PrRh6P4 (P-6) by DFT (r2SCAN) (remark: 4f levels left out) -> calculated E_gap 0.00 eV
Ho3O4I (Cmcm) by hybrid DFT (HSE06) (remark: 4f levels left out) -> calculated E_gap 5.50 eV
rhombohedral Pb₃SnTe₄ (R-3m) by hybrid DFT (HSE06) -> calculated E_gap 0.89 eV
rhombohedral Mg₂CoCr₃S₈ (R-3m) by hybrid DFT (HSE06) -> calculated E_gap 1.98 eV
Sc2Se2S (C2/m) by hybrid DFT (HSE06) -> calculated E_gap 1.52 eV
tetragonal Ag₂MgGeO₄ (I-4) by hybrid DFT (HSE06) -> calculated E_gap 1.99 eV
tetragonal Zn₂GeS₄ (I-4) by hybrid DFT (HSE06) -> calculated E_gap 3.10 eV
IrAu7 (Fm-3m) by DFT (r2SCAN) -> calculated E_gap 0.00 eV
2H delafossite YCuO₂ by DFT (r2SCAN) -> calculated E_gap 2.98 eV [experiment: YCuO2 (phase not stated): optical gap = 3.5 eV]
monoclinic Na₂Y₂O(BO₃)₂ (P2₁/c) by hybrid DFT (HSE06) -> calculated E_gap 6.19 eV
α-UO3 (P-3m1), no spin by hybrid DFT (HSE06) -> calculated E_gap 3.09 eV [experiment: UO3 (P-3m1): band gap = 2.26 eV (film, UV-vis spectroscopy)]
tetragonal CaIr₂Ga₂ (P4/nmm) by DFT (r2SCAN) -> calculated E_gap 0.00 eV
Cu2CdGeTe4 (I-42m) by hybrid DFT (HSE06) -> calculated E_gap 0.68 eV
triclinic BiAs₂S₄ (P1) by hybrid DFT (HSE06) -> calculated E_gap 1.84 eV
Cu2CdSnTe2Se2 (Fmm2) by hybrid DFT (HSE06) -> calculated E_gap 0.49 eV
Ta5W (C2/m) by r2SCAN+rVV10 -> calculated E_gap 0.00 eV
CuPt-ordered GaAlAs2 (R3m) by DD-r2SCANH with spin-orbit coupling -> calculated E_gap 1.72 eV
monoclinic Bi₄Te₅S (Cm) by hybrid DFT (HSE06) (remark: without spin-orbit coupling) -> calculated E_gap 0.85 eV
GaAl7O12 (R-3) by hybrid DFT (HSE06) -> calculated E_gap 7.47 eV
monoclinic Zn₃In₂Te₆ (C2) by hybrid DFT (HSE06) -> calculated E_gap 1.61 eV
orthorhombic LiSbO₃ (Pnna) by hybrid DFT (HSE06) -> calculated E_gap 4.28 eV
orthorhombic La₄O₄S₃ (Amm2) by hybrid DFT (HSE06) -> calculated E_gap 3.39 eV
monoclinic HfSi₂O₆ (C2/c) by DD-r2SCANH with spin-orbit coupling -> calculated E_gap 9.51 eV
CsAg3Se2 (C2/m) by hybrid DFT (HSE06) -> calculated E_gap 0.97 eV